Na3B3O5(OH)2 (Pnma): theory against experiment

Volume: calculated: r²SCAN 10.01 Å³/atom | experiment: 10.16 Å³/atom (diffraction)